Crystal	Symmetry	System	Functional	Remark	Result	measured
CsIn5S8 (cesium indium sulfide)	C2/m	neutral In vacancy defect (Vac_In) (site 2 of 3), 28 atoms per supercell, pure elements as reference	DFT (PBEsol)	doubtful	formation energy 3.72 eV	-
Pb3SeSn2Te4(100) slab	Imm2	slab thickness = 8.9 Å	r2SCAN+rVV10	-	calculated bandgap 0.67 eV	-
Pd8Zn2As (palladium zinc arsenide)	Immm	(001) facet, slab thickness = 6.6 Å	DFT (PBEsol)	-	surface energy σ 1.54 J/m²	-
GeSe3Tl2	P-1	S on the Se site (S_Se) (site 2 of 3), 1/18 substitution	PET-MAD-S 1.6 (machine-learned potential)	-	substitution energy -0.10 eV	-
SrLaAuGe (strontium lanthanum gold germanide)	F-43m	(110) facet, slab thickness = 7.9 Å	HISS+SOC	doubtful: it includes the strain energy of another functional's geometry	surface energy σ 0.71 J/m²	-
Cl2CuLi4N(100) slab	Immm	slab thickness = 7.2 Å	DFT (PBEsol)	-	electron affinity χ 2.94 eV	-
RuRh2Co intermetallic	R-3m	(11-20) facet, slab thickness = 5.3 Å	DFT (r2SCAN)	-	average DOS within approximately ±0.2 eV of the Fermi level 1.302 states/eV per atom; spin polarisation near the Fermi level -8.45 %; maximum site-projected spin moment 2.203 μB	-
V15W intermetallic	Cmmm	-	DFT (r2SCAN)	-	lattice parameter a 5.979 Å; lattice parameter b 8.494 Å; lattice constant c 8.458 Å	-
SrIr5Zn7 intermetallic	C2	-	vdW-DF	-	average DOS within approximately ±0.4 eV of the Fermi level 0.548 states/eV per atom	-
KLi6IrO6 (potassium lithium iridium oxide)	R-3m	neutral O self-interstitial (O_i), 28 atoms per supercell, pure elements as reference	MACE-MPA-0 (machine-learned potential)	-	formation energy 0.58 eV	-
W2Co3Ni3 intermetallic	R32	(10-10) facet, slab thickness = 9.7 Å	r2SCAN+rVV10	-	workfunction 4.80 eV	-
F7In3Se	-	neutral F vacancy defect (Vac_F) (site 1 of 3) in a sheet, 33 atoms per supercell, pure elements as reference	SevenNet-l3i5 (machine-learned potential)	-	formation energy 3.23 eV	-
O8SiTi3	Pm	Bi on the Ti site (Bi_Ti) (site 3 of 3), 1/6 substitution	r2SCAN50	doubtful	calculated width of the largest electronic gap close to E_F 4.015 eV	-
Mo2CoNi3Si6 (molybdenum cobalt nickel silicide)	Pm	-	DFT (r2SCAN)	-	cell volume per atom 13.6 A^3/atom	-
YPt2Cu intermetallic	P4/mmm	neutral Pt vacancy defect (Vac_Pt), 32 atoms per supercell, pure elements as reference	DFT (r2SCAN)	-	formation energy 2.09 eV	-
Mn2FeGe (manganese iron germanide)	P4/mmm	Cd on the Mn site (Cd_Mn), 1/16 substitution	DFT (r2SCAN)	doubtful: it relaxed to a cell whose proportions differ from the given one's by over 8%	substitution energy 1.56 eV	-
Co4CuGa5 intermetallic	P4/mmm	(110) facet, slab thickness = 8.0 Å	r2SCAN+rVV10	doubtful	spin polarisation near the Fermi level -25.82 %	-
Ba3Pd7Ag2 intermetallic	C2/m	In on the Ag site (In_Ag), 1/6 substitution	DFT (PBEsol)	-	substitution energy -0.74 eV	-
tetragonal strontium molybdate	-	-	DFT (r2SCAN)	-	harmonic mean of the directional hole effective masses 2.533 m_e; VRH shear modulus G 35.75 GPa; VRH Young's modulus 92.25 GPa; stiffness matrix element C11 123.2 GPa; stiffness matrix element C12 62.02 GPa; stiffness matrix element C13 46.32 GPa	shear modulus = 36.37 GPa (298 K, Hill average from single-crystal elastic constants, ultrasonic pulse), Young's modulus = 87 GPa, C11 = 119 GPa (ultrasound velocities), C12 = 62 GPa (tetragonal, single crystal, 298 K), C13 = 44.4 GPa (tetragonal)
D022 tantalum trialuminide	-	Mn on the Ta site (Mn_Ta), Mn doping level: 11.1%	DFT (r2SCAN)	-	average DOS within approximately ±0.4 eV of the Fermi level 0.185 states/eV per atom; spin polarisation near the Fermi level -0.77 %; total magnetization of the cell 2.481 μB; maximum site-projected spin moment 3.006 μB	-
Al2As3In2P	Pmm2	Ge on the P site (Ge_P), 1/4 substitution	DFT (r2SCAN)	-	lattice parameter a 4.136 Å; lattice parameter b 8.250 Å; lattice constant c 5.871 Å; average nearest-neighbor distance at the 4-coordinate dopant site 2.520 Å; relative change in mean atomic volume 0.900 %	-
GdNi3PdIn intermetallic	R3m	-	SevenNet-0 (machine-learned potential)	-	VRH shear modulus G 32.58 GPa; VRH Young's modulus 89.56 GPa; highest phonon frequency at q = 0 for the cell used in the calculation 261.4 cm-1; Poisson's ratio (Hill) 0.374; longitudinal sound velocity v_l (polycrystalline) 4.067 km s⁻¹; v_t (polycrystal) 1.823 km s⁻¹	-
BrCl3Nb	C2/m	-	HSE06+D3	-	VRH shear modulus G 6.44 GPa; VRH Young's modulus 16.52 GPa; Poisson's ratio (Hill) 0.283	-
PRbS3(110) slab	Immm	slab thickness = 16.1 Å	TASK	-	electron affinity χ 2.58 eV	-
Au2AgAl intermetallic	P4/mmm	(110) facet, slab thickness = 6.6 Å	SOGGA	doubtful	average DOS within approximately ±0.2 eV of the Fermi level 0.285 states/eV per atom	-
NaLiAl2Se4 (sodium lithium aluminum selenide)	I-4	-	DFT (PBEsol)	-	v_t (polycrystal) 1.852 km s⁻¹; Debye temperature derived from elastic moduli 212.9 K	-
Sr3Si5	P31m	neutral Si vacancy (3-fold site), 48-atom cell	hybrid DFT (HSE06)	-	average DOS within approximately ±0.4 eV of the Fermi level 0.273 states/eV per atom	-
Fe7Ni3	-	(100) film, about 13 Å thick ({110} on the underlying cubic axes), with Mn for the outermost Fe	hybrid DFT (HSE06)	-	workfunction 4.03 eV	-
VPd2Zn intermetallic	P4/mmm	(110) facet, slab thickness = 3.9 Å	r2SCAN+D3(BJ)	-	average DOS within approximately ±0.2 eV of the Fermi level 1.100 states/eV per atom	-
NbVMoSi	Ama2	-	DFT (PBEsol)	-	incompressibility 224 GPa	-
stannite CCdTS	-	Pt on the Sn site (Pt_Sn), 1/5 substitution	DFT (r2SCAN)	-	substitution energy 1.76 eV	-
Au3In3Sb (gold indium antimonide)	R-3	-	DFT (PBEsol)	-	ΔH_f -0.09 eV/atom	-